DFT results

With LAK, we obtain for Nb6HgSn [Pm-3] (remark: doubtful: it includes the strain energy of another functional's geometry) a formation energy of 0.08 eV/atom. With optB88-vdW, we obtain for a substitutional In impurity at the Sn site (In_{Sn}) (next to 1 Ge and 3 Si) in ordered Sn0.5Ge0.25Si0.25 [R3m] (1 in 14) (remark: doubtful: it includes the strain energy of another functional's geometry) a substitution energy of 0.37 eV. With optB88-vdW, we obtain for the (010) surface of platinum digermanide (PtGe2) [Pnnm] (9.3 Å film) a surface energy of 1.19 J/m2. Calculations on a neutral S-on-Pt antisite defect (S_{Pt}) in a sheet of HfZrPtS6 (36-atom cell) with r2SCAN+rVV10 (remark: doubtful) yield an ionization potential of 6.69 eV. With PBEsol+U, we obtain for the (010) Cs2AuCuO2 surface [C2/m] (11.6 Å film) a calculated smallest direct gap of 1.358 eV. With PBE, we obtain for tetragonal silver gallium sulfide (remark: doubtful: it includes the strain energy of another functional's geometry) a formation energy of -0.53 eV/atom. Measurements on it find a formation enthalpy of -302.8 kJ/mol (298 K, EMF). With r²SCAN, we obtain for a neutral Ge-site vacancy (V_{Ge}) in GeC7 [P-43m] (64-atom cell) (remark: doubtful) a calculated widest gap near the Fermi level of 0.761 eV. With HSE06@PBE, we obtain for boron nitride (BN) [P-6m2] a calculated smallest direct gap of 5.801 eV. Experimentally, BN (hexagonal (h-BN), P63/mmc) has a smallest direct gap of 6.4 eV (film, 300 K, photocurrent spectroscopy).